Simulation summary

TiNbCN (R3m, No. 160); MACE-MPA-0 (machine-learned potential); volume 10.4 Å³ per atom
TiPdAlAs (Pmn21); DFT-PBE; volume 17.1 Å³ per atom
Zr3Ga2 (P4/mbm, No. 127); MACE-MPA-0 (machine-learned potential); volume 20.2 Å³ per atom; vs experiment: volume = 19.94 Å³/atom (diffraction)
Be3PBi (Pmm2, No. 25); DFT-PBEsol; volume 16.2 Å³ per atom
CuNiCo4S8 (F-43m, No. 216); DFT-r2SCAN; volume 14.7 Å³ per atom
CaYScTe2Se2 (P2/m, No. 10); DFT-PBEsol; volume 28.5 Å³ per atom
Na2TaVO6 (R3); DFT (LDA); volume 10.8 Å³ per atom
ordered Sn0.25Ge0.25Si0.5O2 (Imm2, No. 44); DFT-PBEsol; volume 9.3 Å³ per atom
WAlN2 (Cm, No. 8); DFT-PBE; volume 9.6 Å³ per atom
NbSiC2 (P63mc); DFT (LDA); volume 11.9 Å³ per atom
NiTeSe (P3m1, No. 156); DFT-PBEsol; volume 19.3 Å³ per atom
Al3NPAs (Imm2, No. 44); DFT-PBEsol; volume 17.0 Å³ per atom
WMoGeSi3 (P4mm); PET-OMat-S (machine-learned potential); volume 14.0 Å³ per atom
ordered Ga0.4Al0.6As0.2Sb0.8 (Imm2, No. 44); PET-OMAD-S (machine-learned potential); volume 27.6 Å³ per atom
ZrSnGeSi3N8 (Pm, No. 6); DFT-PBE; volume 12.8 Å³ per atom
Sn2CGe (P3m1, No. 156); PET-MAD-S 1.6 (machine-learned potential); volume 21.9 Å³ per atom
CuZnSe2 (R3m, No. 160); PET-OMAD-S (machine-learned potential); volume 21.0 Å³ per atom
ordered TiNiSi0.25Ge0.75 (Pm, No. 6); DFT-PBE; volume 13.8 Å³ per atom
ordered In0.6Al0.4As0.2P0.8 (Cm, No. 8); SevenNet-0 (machine-learned potential); volume 24.5 Å³ per atom
HfSnTeSSe2 (P1, No. 1); DFT-PBE; volume 35.8 Å³ per atom
ordered Sn0.2Ge0.8 (C2/m, No. 12); DFT-r2SCAN; volume 25.1 Å³ per atom
C40 tantalum disilicide; PET-MAD-S 1.6 (machine-learned potential); volume 14.2 Å³ per atom; vs experiment: volume = 14.47 Å³/atom (diffraction)
Ni (Fm-3m); DFT-PBE; volume 10.9 Å³ per atom; vs experiment: volume = 10.94 Å³/atom (293 K, diffraction)
NbWS4 (Cm); rev-vdW-DF2; volume 18.4 Å³ per atom
HfMoN2 (Pnnm, No. 58); PET-OMAD-S (machine-learned potential); volume 10.8 Å³ per atom
Na3LiGe8N12 (Cm); PET-OMat-S (machine-learned potential); volume 12.3 Å³ per atom
IrCoGeSi (P2_1, No. 4); DFT-PBE; volume 13.1 Å³ per atom
MgZn5O6 (P3m1, No. 156); MACE-MPA-0 (machine-learned potential); volume 12.4 Å³ per atom
ordered Si0.5Ge2.5N4 (I-4, No. 82); PET-OMAD-S+D3(BJ) (machine-learned potential); volume 10.8 Å³ per atom
In3As2Sb (Cm, No. 8); DFT-PBE; volume 31.8 Å³ per atom
SnS2 (Fd-3m); DFT-PBE; volume 24.5 Å³ per atom
ordered Si0.5Ge0.25Sn0.25 (P3m1, No. 156); DFT-PBE; volume 24.9 Å³ per atom